We ran r2SCAN shifted to the HSE06 gap on tetragonal ordered LiGa0.5Al0.5Se2 (I-4) and found that its refractive index at 589 nm (across c) is 2.34 and its refractive index at 589 nm (along c) is 2.37. We ran r2SCAN+rVV10 shifted to the HSE06 gap on monoclinic In2Ta3Cl9 (C2/m) and found that its refractive index at 589 nm (at 46° from a) is 2.49, its refractive index at 589 nm (along b) is 3.04 and its refractive index at 589 nm (at 18° from c) is 3.14. When C10H12N4OS (P-1) is calculated with r2SCAN+rVV10 shifted to the HSE06 gap, the refractive index at 589 nm (at 28° from c) is 1.57, the refractive index at 589 nm (at 33° from a) is 1.89 and the refractive index at 589 nm (at 54° from b) is 2.04. When monoclinic KBiW2O8 (potassium bismuth tungstate) (C2/c) is calculated with r2SCAN shifted to the HSE06 gap + spin-orbit coupling, the refractive index at 589 nm (nearly perpendicular to the ab plane) is 2.29, the refractive index at 589 nm (at 4° from a) is 2.30 and the refractive index at 589 nm (along b) is 2.38. We ran r2SCAN+rVV10 shifted to the HSE06 gap on monoclinic Rb2CeSb2O6 (C2/m) and found that its refractive index at 589 nm (along c) is 1.86, its refractive index at 589 nm (along b) is 1.98 and its refractive index at 589 nm (perpendicular to the bc plane) is 2.01. We ran r2SCAN+U shifted to the HSE06 gap on NaUGeO5 (C2/c) and found that its refractive index at 589 nm (at 13° from a) is 1.84, its refractive index at 589 nm (along b) is 1.85 and its refractive index at 589 nm (at 11° from c) is 1.91. We ran r2SCAN+rVV10 shifted to the HSE06 gap on monoclinic Cs2Na2NpSe4 (C2/m) and found that its refractive index at 589 nm (at 5° from c) is 2.15, its refractive index at 589 nm (nearly perpendicular to the bc plane) is 2.32 and its refractive index at 589 nm (along b) is 2.38. When monoclinic CrP3O9 (chromium metaphosphate) (C2/c) is calculated with r2SCAN+U shifted to the HSE06 gap, the refractive index at 589 nm (along b) is 1.63, the refractive index at 589 nm (at 53° from a) is 1.65 and the refractive index at 589 nm (at 17° from c) is 1.67. We ran r2SCAN shifted to the HSE06 gap + spin-orbit coupling on triclinic Bi4V2O11 (P1) and found that its refractive index at 589 nm (at 20° from c) is 2.22, its refractive index at 589 nm (nearly perpendicular to the ac plane) is 2.24 and its refractive index at 589 nm (at 34° from a) is 2.32. When triclinic C15H13ClN4O2 (P-1) is calculated with r2SCAN+rVV10 shifted to the HSE06 gap, the refractive index at 589 nm (at 46° from c) is 1.57, the refractive index at 589 nm (another way at 46° from c) is 2.01 and the refractive index at 589 nm (at 30° from a) is 2.07. When LiAg4F5 (I4) is calculated with r2SCAN shifted to the HSE06 gap, the refractive index at 589 nm (across c) is 2.15 and the refractive index at 589 nm (along c) is 2.26. We ran r2SCAN+U shifted to the HSE06 gap on Ca2CoWO6 (R3) and found that its refractive index at 589 nm (across c) is 2.24 and its refractive index at 589 nm (along c) is 2.21. When monoclinic RbVO2(SeO4)·3H2O (P21) is calculated with r2SCAN shifted to the HSE06 gap, the refractive index at 589 nm (along a) is 1.66, the refractive index at 589 nm (along b) is 1.71 and the refractive index at 589 nm (perpendicular to the ab plane) is 1.79. We ran r2SCAN+rVV10 shifted to the HSE06 gap on monoclinic LaAcS4 (Cm) and found that its refractive index at 589 nm (along b) is 2.42, its refractive index at 589 nm (at 48° from c) is 2.43 and its refractive index at 589 nm (at 39° from a) is 2.84. We ran r2SCAN+rVV10 shifted to the HSE06 gap on monoclinic Cs2Cd2SeS2 (C2/m) and found that its refractive index at 589 nm (at 27° from c) is 2.21, its refractive index at 589 nm (along b) is 2.31 and its refractive index at 589 nm (at 10° from a) is 2.42. We ran r2SCAN shifted to the HSE06 gap on monoclinic Ca2Al3Si3O13 (P21/m) and found that its refractive index at 589 nm (along b) is 1.84, its refractive index at 589 nm (at 3° from a) is 1.82 and its refractive index at 589 nm (nearly perpendicular to the ab plane) is 1.97. When monoclinic KGeH (P21/m) is calculated with r2SCAN+rVV10 shifted to the HSE06 gap, the refractive index at 589 nm (along a) is 2.29, the refractive index at 589 nm (perpendicular to the ab plane) is 2.70 and the refractive index at 589 nm (along b) is 4.60. When Rb3LaPu2O9 (P3m1) is calculated with r2SCAN shifted to the HSE06 gap, the refractive index at 589 nm (across c) is 2.25 and the refractive index at 589 nm (along c) is 2.26. We ran r2SCAN+rVV10 shifted to the HSE06 gap on triclinic C10H10CuN6O6 (P-1) and found that its refractive index at 589 nm (at 45° from a) is 1.61, its refractive index at 589 nm (at 41° from b) is 1.79 and its refractive index at 589 nm (at 42° from c) is 1.82. When orthorhombic RaPb(SO4)2 (Pmc21) is calculated with r2SCAN shifted to the HSE06 gap + spin-orbit coupling, the refractive index at 589 nm (along a) is 1.81, the refractive index at 589 nm (along b) is 1.82 and the refractive index at 589 nm (along c) is 1.82. We ran r2SCAN+U shifted to the HSE06 gap on olivine-type CaMnGeO4 and found that its refractive index at 589 nm (along a) is 1.77, its refractive index at 589 nm (along b) is 1.80 and its refractive index at 589 nm (along c) is 1.84. When hexagonal NaAs4O6At (P6/mmm) is calculated with r2SCAN+rVV10 shifted to the HSE06 gap, the refractive index at 589 nm (across c) is 2.30 and the refractive index at 589 nm (along c) is 2.10. When orthorhombic PbO (lead(II) oxide) (Pnma) is calculated with r2SCAN+rVV10 shifted to the HSE06 gap, the refractive index at 589 nm (along a) is 2.62, the refractive index at 589 nm (along b) is 2.82 and the refractive index at 589 nm (along c) is 2.78. Measurements on PbO (P4/nmm) find a refractive index of 2.665 (at 671 nm, in the basal plane). Measurements on PbO (litharge, tetragonal) find a refractive index of 2.535 (at 671 nm, along c, lithium light). We ran r2SCAN+rVV10 shifted to the HSE06 gap on rhombohedral RbGdTeS (R3m) and found that its refractive index at 589 nm (across c) is 2.75 and its refractive index at 589 nm (along c) is 2.46.